Computed values

With PET-OMat-S (machine-learned potential), we obtain for trigonal In6N5P (P3m1) a stiffness matrix element C44 of 37.01 GPa, a Poisson's ratio (Voigt–Reuss–Hill average) of 0.319 and a Vickers hardness predicted by an empirical model of 6.375 GPa. With SevenNet-0+D3(BJ) (machine-learned potential), we obtain for trigonal AlN6Sc3Y2 (P3m1) a stiffness matrix element C44 of 105.6 GPa. Calculations on rhombohedral CdCs2O6S2 (R-3m) with LDA yield a stiffness matrix element C44 of 20.91 GPa, a highest zone-center phonon frequency of the computed cell of 937.6 cm^-1, a Poisson's ratio (Voigt–Reuss–Hill average) of 0.295, a longitudinal wave speed cL in a polycrystal of 4.057 km/s, a polycrystalline transverse sound velocity of 2.187 km/s and a θD from elastic constants of 284.4 K. With PBE, we obtain for CuPt-ordered In0.5Al0.5P a stiffness matrix element C44 of 33.38 GPa. With PET-OMAD-S (machine-learned potential), we obtain for Hf2Zr2WC5 (R-3m) a stiffness matrix element C44 of 197.4 GPa. With PET-OMAD-S+D3(BJ) (machine-learned potential), we obtain for tetragonal Cd3Hg2SeTe4 (I-4m2) a stiffness matrix element C44 of 16.62 GPa, a Poisson's ratio (Voigt–Reuss–Hill average) of 0.394, a longitudinal wave speed cL in a polycrystal of 2.993 km/s, a polycrystalline transverse sound velocity of 1.250 km/s and a θD from elastic constants of 132.8 K. Calculations on tetragonal AgNaSc2SeTe3 (P4/mmm) with PET-MAD-S 1.6 (machine-learned potential) yield a stiffness matrix element C44 of 21.03 GPa, a highest zone-center phonon frequency of the computed cell of 230.2 cm^-1, a Poisson's ratio (Voigt–Reuss–Hill average) of 0.302, a longitudinal wave speed cL in a polycrystal of 4.259 km/s, a polycrystalline transverse sound velocity of 2.270 km/s and a θD from elastic constants of 255.9 K. Calculations on rhombohedral Bi2LuPt2Sc (R3m) with PBE yield a stiffness matrix element C44 of 38.74 GPa, a Poisson's ratio (Voigt–Reuss–Hill average) of 0.313, a longitudinal wave speed cL in a polycrystal of 3.547 km/s, a polycrystalline transverse sound velocity of 1.850 km/s and a θD from elastic constants of 213.5 K. With SevenNet-l3i5 (machine-learned potential), we obtain for hexagonal S3Sb2Y4 (P-6m2) a stiffness matrix element C44 of 31.11 GPa, a highest zone-center phonon frequency of the computed cell of 319.7 cm^-1, a Poisson's ratio (Voigt–Reuss–Hill average) of 0.367, a longitudinal wave speed cL in a polycrystal of 4.112 km/s, a polycrystalline transverse sound velocity of 1.882 km/s and a θD from elastic constants of 208.2 K. Calculations on cubic Co (Im-3m) with r2SCAN yield a stiffness matrix element C44 of 156.3 GPa, a max. atomic spin moment ms of 1.970 Bohr magnetons, a Poisson's ratio (Voigt–Reuss–Hill average) of 0.283, a longitudinal wave speed cL in a polycrystal of 6.216 km/s, a polycrystalline transverse sound velocity of 3.417 km/s and a θD from elastic constants of 510.7 K. As measured, Co (Im-3m) has an ordered moment of 1.7 μB (film, for Co). As measured, Co (P63/mmc) has a Poisson's ratio of 0.32 (single crystal, Voigt-Reuss average of measured single-crystal constants), a longitudinal speed of sound of 5.827 km/s (298 K), a transverse speed of sound of 3.04 km/s (polycrystal) and a Debye temperature of 445 K (compiled low-temperature limit). With rigid-ion Morse (force field), we obtain for hexagonal GeO2 a stiffness matrix element C44 of 19.76 GPa, a Poisson's ratio (Voigt–Reuss–Hill average) of -0.145, a longitudinal wave speed cL in a polycrystal of 3.306 km/s, a polycrystalline transverse sound velocity of 2.481 km/s and a θD from elastic constants of 310.9 K. In the lab, GeO2 (P3121) shows a C44 of 37 GPa (single crystal, Brillouin scattering), a longitudinal speed of sound of 4.1 km/s (α-quartz, polycrystal) and a transverse speed of sound of 2.55 km/s (α-quartz, polycrystal). In the lab, GeO2 (amorphous) shows a Poisson's ratio of 0.209 (298 K) and a Debye temperature of 309 K (low-temperature limit). With PET-OMAD-S (machine-learned potential), we obtain for trigonal GeSeSn2Te2 (P3m1) a stiffness matrix element C44 of 30.47 GPa, a Poisson's ratio (Voigt–Reuss–Hill average) of 0.267, a longitudinal wave speed cL in a polycrystal of 3.203 km/s, a polycrystalline transverse sound velocity of 1.806 km/s and a θD from elastic constants of 197.6 K. Calculations on TiRhCoAl (P4mm) with PET-OMat-S (machine-learned potential) yield a stiffness matrix element C44 of 85.13 GPa, a Poisson's ratio (Voigt–Reuss–Hill average) of 0.325, a longitudinal wave speed cL in a polycrystal of 5.995 km/s, a polycrystalline transverse sound velocity of 3.054 km/s and a θD from elastic constants of 428.3 K. With PET-OMat-S (machine-learned potential), we obtain for rhombohedral CoCuSi4 (R-3m) a stiffness matrix element C44 of 41.86 GPa, a Poisson's ratio (Voigt–Reuss–Hill average) of 0.368, a longitudinal wave speed cL in a polycrystal of 6.196 km/s, a polycrystalline transverse sound velocity of 2.829 km/s and a θD from elastic constants of 397.1 K. Calculations on hexagonal Sc2Si3Y2 (P-6m2) with PBEsol yield a stiffness matrix element C44 of 24.95 GPa. Calculations on trigonal B2NP (P3m1) with PET-OMAD-S (machine-learned potential) yield a stiffness matrix element C44 of 157.3 GPa, a Poisson's ratio (Voigt–Reuss–Hill average) of 0.198, a Vickers hardness predicted by an empirical model of 24.38 GPa, a longitudinal wave speed cL in a polycrystal of 11.60 km/s, a polycrystalline transverse sound velocity of 7.118 km/s and a θD from elastic constants of 1138 K.